crystal & space group & case & experimental value & functional & remark & result \\
\hline
HfTiSi2O8 & Pm & - & - & DFT-PBE & - & a-axis lattice constant 4.450 Å; b 2.917 Å; c lattice constant 9.083 Å; mass per unit volume 5.782 g cm⁻³; mean nearest-neighbour distance 1.856 Å; lattice angle β of the conventional cell 90.06 degrees \\
MgCdZn2O4 & Pm & (100) in-plane biaxial strain of +1% & - & PET-OMat-S (machine-learned potential) & - & V/N 13 Å³/atom \\
CsNaMgSe2 & P-4m2 & - & - & DFT-PBEsol & - & CBM effective mass 0.23 mₑ \\
Zn6B2C3O3 & Pmm2 & pressurized to 6 GPa & - & DFT-PBE & - & V/N 11 Å³/atom \\
In2GaAlN4 & Pm & - & - & optB88-vdW & - & V/N 14 Å³/atom \\
Al3Mn & Pm-3m & - & - & SevenNet-0 (machine-learned potential) & - & bulk modulus B0 86 GPa \\
CsICl2 & R-3m & - & - & GW (G0W0@PBE) & - & computed min. direct gap 4.769 eV \\
BaCaNb2O6 & Amm2 & - & - & DFT-PBEsol & - & mass per unit volume 5.800 g cm⁻³; mean nearest-neighbour distance 2.149 Å; a-axis lattice constant 4.036 Å; b 8.055 Å; c lattice constant 8.088 Å; ⟨dNN⟩ (Nb site, 5-fold coordination) 2.017 Å \\
Ru3Si & Fm-3m & - & - & DFT-PBE & - & net magnetic moment μ 0.4 μ_B/atom \\
NbMoS4 & R3m & - & - & GFN1-xTB (tight binding) & - & lowest zone-center optical phonon frequency (negative if imaginary) 19.70 1/cm \\
magnesium monosulfide & P6_3mc & (0001) in-plane biaxial strain of -1% & unstrained MgS (Fm-3m): volume 17.61 Å³/atom (diffraction) & DFT (LDA) & - & V/N 22 Å³/atom \\
GaAl2As2Sb & Imm2 & - & - & MACE-MPA-0+D3(BJ) (machine-learned potential) & - & lowest zone-center optical phonon frequency (negative if imaginary) 72.82 1/cm \\
Sn2SiGeO8 & Pmmm & - & - & MACE-MPA-0 (machine-learned potential) & - & V/N 11 Å³/atom \\
GdRuNiSi2 & I-4m2 & +0.75% strain applied along the [001] axis & - & DFT-PBE & - & a-axis lattice constant 3.977 Å; c lattice constant 10.15 Å; mass per unit volume 7.724 g cm⁻³; mean nearest-neighbour distance 2.507 Å; shortest center-to-vertex distance in the Si coordination polyhedron 2.363 Å; d_max from Si to its first coordination shell 2.519 Å \\
In3AlAs4 & Cm & Cm site ordering, fraction of unlike pairs = 46% & - & DFT-r2SCAN & - & mass per unit volume 5.174 g cm⁻³; mean nearest-neighbour distance 2.540 Å; a-axis lattice constant 14.69 Å; b 8.478 Å; c lattice constant 7.341 Å; lattice angle β of the conventional cell 109.5 degrees \\
Al6P3AsSb2 & Pm & - & - & revPBE & doubtful & CBM effective mass 0.35 mₑ \\